First-principles data

NiCo7Fe8 (space group R3m) by DFT (r2SCAN) → ΔH_f -0.16 eV atom⁻¹
MnRhZr2Te2 (space group P-4m2), (101) surface, no spin by r2SCAN+rVV10 (remark: may be polar) → specific surface energy 1.62 J/m2
Hf3ScC4 (space group R-3m) by DFT (r2SCAN) → theoretical density 10.38 g/cm^3, energy relative to competing phases 54 meV/atom, cohesion energy 7.61 eV atom⁻¹, DOS at the Fermi level 0.28 per eV per atom
Co5TiHf4MgSb5Te (space group P3m1) by hybrid DFT (HSE06) → calculated E_g^dir 0.86 eV
KMg3GeAs (space group P4/nmm) by DFT (r2SCAN) → theoretical density 2.99 g/cm^3, energy relative to competing phases 0 meV/atom, cohesion energy 2.73 eV atom⁻¹
Al3Co4Fe (space group P4/mmm) by DFT (r2SCAN) → bulk modulus B 192 GPa
Nb2Ti (space group P21/m) by isotropic Eliashberg theory in r2SCAN → superconducting T_c within the isotropic approximation to Eliashberg theory 12.8 K [measured: Nb2Ti (Im-3m): superconducting temperature = 9.3 K]
LaSi2 (space group P42/mmc) by isotropic Eliashberg theory in r2SCAN → superconducting T_c within the isotropic approximation to Eliashberg theory 3.8 K [measured: LaSi2 (I41/amd): superconducting temperature = 2.3 K (from the heat capacity)]
Ba3La2Te10 (space group I4/mmm), (118) surface by r2SCAN+rVV10 → specific surface energy 0.48 J/m2
Ni3PtSi4 (space group P21/m) by DFT (r2SCAN) → λ⟨ω²⟩ (r2SCAN) 195 meV², Allen–Dynes logarithmic average frequency 20.3 meV
Ga8Ni9Mg2 (space group R-3m) by DFT (PBEsol) → electron-phonon resistivity at 300 K 9.7 μΩ cm
TiSiTe (space group P4/nmm), spin-orbit: if heavy by the Boltzmann equation for a metal (on r2SCAN's electron-phonon coupling, with PBEsol's spin-orbit correction) → phonon contribution to the electrical resistivity at 300 K at the r2SCAN level, with any spin-orbit coupling (SOC) correction included 21.51 μΩ cm, phonon-limited resistivity along the most conductive direction at 300 K 14.74 μΩ cm, ratio of the resistivity along the least conductive direction to that along the most conductive 17.80, electron mean free path λ at 300 K (r2SCAN, with any SOC correction) 13.2 nm, Drude momentum relaxation time of electrons at 300 K in r2SCAN, with any spin-orbit coupling correction included 26.2 fs, r2SCAN square-wire resistivity ρ (w = 8 nm, T = 300 K, any SOC correction included) 35.7 μΩ cm
Zn3AsP (space group I41/acd) by hybrid DFT (HSE06) → calculated energy band gap 1.17 eV
Pb4AsP3 (space group P-1) by r2SCAN+rVV10 → calculated energy band gap 0.61 eV
Nb2Ni (space group Fmmm), (111) surface, no spin by DFT (r2SCAN) → vacuum work function 4.29 eV
Ga4O2F10 (110) surface (space group C2/m) by r2SCAN+rVV10 → specific surface energy 0.50 J/m2
HgSe4 (space group P3121), temperature: 600, bands: hse06, carriers: electrons, doping: 19 by perturbation theory (r2SCAN) → AMSET input high-frequency relative permittivity 11.1
Al3ZnPd4 (114) surface (space group I4/mmm) by DFT (r2SCAN) → vacuum work function 4.83 eV
RbBiO2 (space group C2/c) by DFT (r2SCAN) → ion-clamped dielectric constant (r²SCAN) 3.85
PrRbSe4 (space group P4/nbm) by r2SCAN+rVV10 → frequency ω of the phonon with the highest Raman intensity 258 cm-1, scattering efficiency S of the strongest band at Raman shifts above 50 cm⁻¹ 7147.8 10⁻⁹ per cm and steradian, total Raman efficiency S_tot for shifts above 50 cm⁻¹ without LO lines 10542.4 10⁻⁹ per cm and steradian, area fraction of the strongest peak in the Raman spectrum 68 %, highest Γ-point phonon frequency without LO–TO splitting 267 cm-1
Ti2ScB4C (space group R-3m) by phonons alone in r2SCAN, at 300 K → electron mean free path λ at 300 K (r2SCAN) 15.4 nm
Sc6C2O2N (space group C2/m) by DFT (r2SCAN) → theoretical density 3.95 g/cm^3, energy relative to competing phases 1 meV/atom, cohesion energy 6.50 eV atom⁻¹, DOS at the Fermi level 0.22 per eV per atom
Ni3Cu (space group Pm-3m) by DFT (r2SCAN) → calculated energy band gap 0.00 eV
Ag2Ni4MnFePd2P6O24 (space group C2) by r2SCAN+U (remark: the magnetic order is undecided) → magnetic moment 0.03 μB/atom
Zn3Te2S (space group Cmc21) by r2SCANh → volume 25.2 Å³/atom
Al3GaO6 (space group R3), temperature: 300, grain: 20 by DFT (r2SCAN) → max. principal κ_L (300 K, BTE, r2SCAN) 19.60 W m⁻¹ K⁻¹, r2SCAN-BTE orientationally averaged lattice thermal conductivity at 300 K in the isotopically pure limit 18.73 W m⁻¹ K⁻¹, 4-phonon to total scattering rate ratio for heat-carrying modes (phonon BTE, r2SCAN, 300 K) 2.7 %, phonon mean free path at 50% cumulative lattice thermal conductivity at 300 K (BTE, r2SCAN) 80.1 nm, phononic thermal conductivity κ_ph parallel to the crystallographic a axis at 300 K from the BTE at the r2SCAN level 18.11 W m⁻¹ K⁻¹, b-axis κ_l at T = 300 K obtained by solving the BTE with the r²SCAN functional 18.11 W m⁻¹ K⁻¹
TaAg3Te4 (space group P-43m), temperature: 300 by r2SCAN+rVV10 → phonon thermal conductivity along the c axis at 300 K from r2SCAN Boltzmann transport calculations 2.20 W m⁻¹ K⁻¹
In4O6F (space group P-43m) by r2SCAN+rVV10 → transport spin polarization (negative if minority spins dominate) -98 %, √⟨v_F²⟩ 2.68 10⁵ m/s, minimum plasma frequency over all directions 2.25 eV, ρλ 28.2 10⁻¹⁶ Ω m², product of bulk resistivity and mean free path along the most favourable axis 28.2 10⁻¹⁶ Ω m², product of bulk resistivity and mean free path along the least favourable axis 28.2 10⁻¹⁶ Ω m²
Ru4La5As4O6 (space group I4/mmm) by DFT (r2SCAN) → shear elastic modulus 40 GPa, E 103 GPa
MgCu2O4 (space group I41/a) by r2SCAN+U → theoretical density 5.33 g/cm^3, energy relative to competing phases 3 meV/atom
Ta3N4 (space group I-4m2) by r2SCAN+rVV10 → hyperbolic bandwidth 0.60 eV, C* (CIE L*C*h) 3, CIELAB L* 68, a* (redness/greenness) 0.00, b* -3, smallest principal plasma frequency ħω_p 1.09 eV
Ga2CrV (space group I4/mmm) by DFT (PBEsol) → ΔH_f -0.04 eV atom⁻¹